PBE predicts that Ag2TlSe2 (space group I4/mmm) has a DOS within ~0.2 eV of E_F of 0.697 states/eV per atom.
PBEsol gives Li2FeCuO4 (space group I-4m2) (-1.5% uniaxial strain along [001]) a net magnetic moment μ of 0.47 μB per atom.
PBEsol predicts that ordered Ta5Ge2.5Si0.5 (space group Fmm2) (-1.2% biaxial strain in the (001) plane) has a longest center-to-vertex distance in the Ge coordination polyhedron of 2.948 Å and a perpendicular strain ε_⊥ along the (001) normal of 0.931 %.
PBE gives Y3NiGe2 (space group Pnma) a net magnetic moment μ of 0.00 μB per atom.
PBEsol predicts that CrSb (space group P63/mmc) (on the lattice of TiSb) (remark: without LO-TO splitting) has a maximum zone-center phonon frequency (no LO-TO splitting) of 207 cm⁻¹.
LDA gives Co2Ni5Al7 (space group P2/m) (-1.2% biaxial strain in the (010) plane) a cell volume per atom of 11.2 A^3/atom.
BLYP+D3 gives Na2CuP (space group Cmcm) (-1.2% uniaxial strain along [100]) a calculated bandgap of 0.68 eV.
WC predicts that CaCdAsI (space group Pmm2) (on the lattice of CaMgAsI) has a calculated bandgap of 1.03 eV.
PET-MAD-S 1.6 (machine-learned potential) predicts that GaSb (gallium antimonide) (space group Pm-3m) has a cell volume per atom of 23.2 A^3/atom.
PBEsol gives CdAl3 (space group P-6m2) a Voigt–Reuss–Hill shear modulus of 24.22 GPa, an E_VRH of 65.62 GPa, a C11 of 105.8 GPa, a C12 of 60.44 GPa, a C13 of 59.94 GPa and a C33 of 103.6 GPa.
GW (G₀W₀@PBE) predicts that wurtzite Si0.5Ge0.5 (space group P6_3mc) has a calculated minimum direct band gap of 0.977 eV.
CHGNet 0.3.0 (machine-learned potential) predicts that half-Heusler lanthanum platinum bismuthide (space group F-43m) has a cell volume per atom of 28.2 A^3/atom.
PBE gives A15 Nb3Ga a DOS within ~0.2 eV of E_F of 1.556 states/eV per atom.
PBEsol gives WReSe2Te2 (space group P-6m2) a net magnetic moment μ of 0.00 μB per atom.
LAK gives FePtNi2 (space group Cmmm) (remark: doubtful: it includes the strain energy of another functional's geometry) a ΔE_f of -0.15 eV per atom.
PBE gives ordered Hf0.5Zr0.5GeO4 (space group I-4m2) (remark: without LO-TO splitting) a maximum zone-center phonon frequency (no LO-TO splitting) of 861 cm⁻¹.
PBEsol gives TiAl (titanium aluminide) (space group R-3m) a ΔE_f of -0.19 eV per atom. Experimentally, TiAl (P4/mmm) has a formation enthalpy of -75 kJ/mol.
PBE0@PBE gives Si2O3H2 (space group R-3) a calculated minimum direct band gap of 9.046 eV.
rev-vdW-DF2 predicts that NiWO4 (nickel tungstate) (space group Cmmm) (no spin) has a unit-cell parameter a of 6.360 Å, a b lattice parameter of 6.598 Å, a length of lattice vector c of 2.958 Å, a density of 8.201 g/cm³ and a mean nearest-neighbour distance of 1.937 Å.
PBEsol predicts that NaNbO3 (sodium niobate) (space group R3m) (-0.8% uniaxial strain along [0001]) has a cell volume per atom of 12.3 A^3/atom. Experiment gives unstrained NaNbO3 (Pbcm) a volume of 11.92 Å³/atom (diffraction).
PET-OMat-S (machine-learned potential) gives ZrMoGeSi3 (space group Amm2) a Voigt–Reuss–Hill shear modulus of 91.77 GPa and an E_VRH of 226.5 GPa.
PET-MAD-S 1.6 (machine-learned potential) gives ordered Ga0.5In0.5Sb (space group P3m1) a Voigt–Reuss–Hill shear modulus of 24.62 GPa, an E_VRH of 62.35 GPa, a C11 of 79.66 GPa, a C12 of 29.91 GPa, a C13 of 21.43 GPa and a C33 of 95.42 GPa.
PBE predicts that ordered Ca0.5Sr0.5HfO3 (space group Amm2) has a calculated bandgap of 4.00 eV.
PBEsol predicts that rhombohedral antimony (space group R-3m) (+1% biaxial strain in the (0001) plane) has a strain energy of 1.789 meV/atom and an average in-plane stress (tensile positive) of 0.957 GPa.
revPBE predicts that cubic perovskite barium zirconate (-1.2% uniaxial strain along [111]) has a cell volume per atom of 15.3 A^3/atom. Experiment gives unstrained BaZrO3 (Pm-3m) a volume of 14.73 Å³/atom (diffraction).
PBEsol predicts that L10 NiZn (-1.6% biaxial strain in the (001) plane) has a calculated bandgap of 0.00 eV.
optB86b-vdW gives AlAs (aluminum arsenide) a Hill-averaged Poisson ratio of 0.262, an empirically estimated Vickers hardness of 5.977 GPa, a speed of sound (longitudinal, polycrystalline) of 5.807 km/s, a polycrystalline transverse sound velocity of 3.299 km/s and a Debye temperature from elastic constants of 382.5 K. In the lab, it shows a Poisson's ratio of 0.27, a Knoop hardness of 4.81 GPa, a longitudinal speed of sound of 5.7 km/s (approximate, derived from GaAs/AlAs superlattice line frequencies with elastic model, along growth axis, Raman folded acoustic phonons) and a Debye temperature of 417 K (cubic, 300 K).
LDA gives 2H-copper scandium oxide a calculated minimum direct band gap of 2.307 eV. As measured, CuScO2 (3-layer polytype, R-3m) has an optical gap of 3.88 eV (powder, UV-vis absorption spectra).
PET-OMAD-S (machine-learned potential) predicts that Mg2ZnSe2S (space group Cmc21) has a cell volume per atom of 23.6 A^3/atom.
PBEsol gives V2CN (space group P4/mmm) (-2.4% biaxial strain in the (110) plane) a DOS within ~0.2 eV of E_F of 0.630 states/eV per atom and an average v_F of 4.718 10⁵ m/s.
rVV10 predicts that TiGaCl6 (space group R3) (remark: doubtful: the gap is so narrow that the bands may be inverted) has a harmonic average of the effective mass of holes over crystal directions of 3.331 mₑ.
rigid-ion Morse (force field) gives SnGeSi4O12 (space group C2) (at 8 GPa) a cell volume per atom of 11.6 A^3/atom.